Simulation summary

SevenNet-l3i5 (machine-learned potential) gives orthorhombic Mg6As2BiSb (Aem2) a K_0 of 38 GPa.

PBE predicts that SiC (P-6m2) has a K_0 of 192 GPa. When SiC (phase not stated) is measured, the bulk modulus is 220 GPa (approximate).

PBE gives wurtzite CdSe (P63mc) a K_0 of 45 GPa. In experiments on it, the bulk modulus is 53 GPa (wurtzite).

LDA predicts that tetragonal CaCdHg6S8 (P-42m) has a K_0 of 62 GPa.

PBE+D3(BJ) gives GaSe (Fm-3m) a K_0 of 67 GPa. As measured, GaSe (P-6m2) has a bulk modulus of 28.6 GPa (the Reuss average, which is a lower bound, from measured elastic constants).

PBE predicts that tetragonal CrZrN2 (P4/mmm) has a K_0 of 226 GPa.

PBEsol gives NaTl3 (Pm-3m) a K_0 of 30 GPa.

EAM (force field) gives B2 NiAl (Pm-3m) a K_0 of 162 GPa. When it is measured, the bulk modulus is 166 GPa.